| crystal | symmetry | case | functional | remark | result | experiment |
|---|---|---|---|---|---|---|
| cuprite dicopper oxide | - | - | GGA-PBE | - | atomic volume 13.3 Å3/atom | volume 12.97 Å³/atom (diffraction) |
| Ge2 Pd4 Si3 | Amm2, no. 38 | - | LDA+SOC | - | density of states N(E) averaged over approximately E_F ± 0.2 eV 0.346 states/eV per atom | - |
| Al1 Ga1 In1 O6 Sc1 | Cm, no. 8 | - | PBE0 | - | calculated energy band gap 5.36 eV | - |
| paraelectric antimony sulfide iodide | - | uniaxial [010] strain of -1.2% | r2SCAN+rVV10 | - | m_h* (harmonic average over directions) 0.581 mₑ; strain energy per atom 0.780 meV/atom; σ (uniaxial, tension positive) -0.677 GPa | - |
| ruthenium molybdenum nitride (RuMoN₂) | P3̄m1, no. 164 | - | GGA-PBEsol | - | formation enthalpy -0.04 eV atom⁻¹ | - |
| MnBi2P2I2 | R-3m | -1.5% biaxial strain in the (0001) plane | rev-vdW-DF2 | - | (0001) out-of-plane strain 1.023 % | - |
| chalcopyrite copper gallium selenide | - | pressure: 3 GPa | PBEsol+U | - | calculated minimum direct band gap 0.874 eV | CuGaSe2 (chalcopyrite, I-42d) at ambient pressure: band gap 1.7 eV (direct) |
| Ge1 O8 Ti1 Zr2 | Cm, no. 8 | (100)-plane biaxial strain: +2% | PBE0 | - | calculated energy band gap 5.38 eV | - |
| tantalum(V) oxide (Ta₂O₅) | Pmmn, no. 59 | uniaxial [001] strain of -1.5% | GGA-PBE | - | calculated energy band gap 2.20 eV | Ta2O5 (phase not stated): band gap 4.0 eV (n-type) |
| manganese ruthenium arsenide (MnRuAs) | P6̄2m, no. 189 | - | r²SCAN | - | density of states N(E) averaged over approximately E_F ± 0.2 eV 0.263 states/eV per atom; spin polarisation near the Fermi level -53.60 %; largest local magnetic moment (spin contribution) 3.767 Bohr magnetons | - |
| 3C-carborundum | - | - | GGA-PBEsol | - | atomic volume 10.4 Å3/atom | volume 10.35 Å³/atom (diffraction) |
| TaNb3C2N2 | Pmm2 | - | WC | - | density of states N(E) averaged over approximately E_F ± 0.2 eV 0.557 states/eV per atom | - |
| ordered Mg₀.₅Zn₀.₅Si₂O₅ | Amm2, no. 38 | - | GGA-PBE | - | bulk modulus B 172 GPa | - |
| AuAgGa₄ intermetallic | Pmn2₁, no. 31 | (010)-plane biaxial strain: +1.6% | GGA-PBEsol | - | lattice parameter a 3.622 angstrom; b-axis lattice constant 6.895 angstrom; c 8.582 angstrom; density 9.044 g/cm³; mean nearest-neighbour distance 2.666 angstrom; minimum first-shell distance around Au 2.609 angstrom | - |
| Ag3CuNi2Sn2 | P-4m2 | +0.8% uniaxial strain along [100] | BLYP | - | calculated energy band gap 0.00 eV | - |
| LuBi2O4Cl | P4/mmm | - | PBE+U | - | atomic volume 17.0 Å3/atom | volume 16.18 Å³/atom (diffraction) |
| indium(III) fluoride (InF₃) | Pm3̄m, no. 221 | - | GGA-PBEsol | - | energy difference ΔE with respect to the R3̄c phase 14.72 meV/atom | - |
| Sb2 Se1 Te2 | - | two-dimensional structure, +1.2% equibiaxial in-plane strain | GGA-PBEsol | - | mean nearest-neighbour distance 2.947 angstrom; separation of the outermost nuclei along the surface normal 7.136 angstrom; minimum first-shell distance around Te 2.983 angstrom; maximum first-shell Te–neighbour separation r_max 3.140 angstrom | - |
| cadmium manganese selenide (CdMnSe₂) | Cm, no. 8 | uniaxial [001] strain of +2.25% | GGA-PBEsol | - | maximum first-shell Cd–neighbour separation r_max 2.647 angstrom; mean ε_trans -0.831 % | - |
| MnCo₃PbGa₃ intermetallic | R3, no. 146 | - | MACE-MPA-0 (machine-learned potential) | doubtful: it relaxed to a cell whose proportions differ from the given one's by over 8% | formation enthalpy 0.00 eV atom⁻¹ | - |
| Pb6 S3 Se2 Te1 | P4/mmm, no. 123 | pressure: 0.5 GPa | PET-OMAD-S (machine-learned potential) | - | atomic volume 27.8 Å3/atom | - |
| CsSnCl3 | Pm-3m | on the lattice of CsGeCl3 | RPBE | - | calculated energy band gap 0.54 eV | unstrained CsSnCl3 (phase not stated): optical gap 2.88 eV (optical transmission) |
| Li2ScTaRh4 | R-3m | - | GGA-PBE | - | atomic volume 14.6 Å3/atom | - |
| titanium zirconium niobium silicide (Ti₂ZrNbSi₄) | Pm, no. 6 | - | GGA-PBE | - | density 5.173 g/cm³; mean nearest-neighbour distance 2.521 angstrom; lattice parameter a 5.109 angstrom; b-axis lattice constant 3.709 angstrom; c 6.645 angstrom; β (conventional cell) 90.67 deg | - |
| Br1 La1 S4 Sc2 | P4/mmm, no. 123 | - | MACE-MPA-0 (machine-learned potential) | - | bulk modulus B 53 GPa | - |
| Pt6AgIn | P4/mmm | - | r²SCAN | - | lattice parameter a 4.007 angstrom; c 7.950 angstrom; density 18.12 g/cm³; mean nearest-neighbour distance 2.820 angstrom; minimum first-shell distance around Ag 2.817 angstrom; maximum first-shell Ag–neighbour separation r_max 2.834 angstrom | - |
| ordered CuIn₀.₅Al₀.₅O₂ | C2/m, no. 12 | (010)-plane biaxial strain: -0.5% | PET-OMat-S (machine-learned potential) | - | strain energy per atom 0.658 meV/atom; average of the two in-plane principal stresses (tension taken as positive) -1.685 GPa | - |
| Co7FeNi8 | Fmmm | - | GGA-PBE | - | density of states N(E) averaged over approximately E_F ± 0.4 eV 1.114 states/eV per atom; spin polarisation near the Fermi level -67.77 %; largest local magnetic moment (spin contribution) 2.756 Bohr magnetons | - |
| KMgAs | P4/nmm | -3% biaxial strain in the (100) plane | PET-OMAD-S (machine-learned potential) | - | atomic volume 25.1 Å3/atom | - |
| Ti₃NbCo₈ intermetallic | R3m, no. 160 | (112̄0)-plane biaxial strain: -3% | GGA-PBEsol | - | atomic volume 11.5 Å3/atom | - |
| wurtzite GaAs | P63mc | - | r²SCAN | - | single-crystal elastic constant C33 165.4 GPa; single-crystal elastic constant C44 38.03 GPa | - |
| zirconium sulfocarbide MAX phase | - | - | SCAN | - | atomic volume 15.4 Å3/atom | volume 15.12 Å³/atom (diffraction) |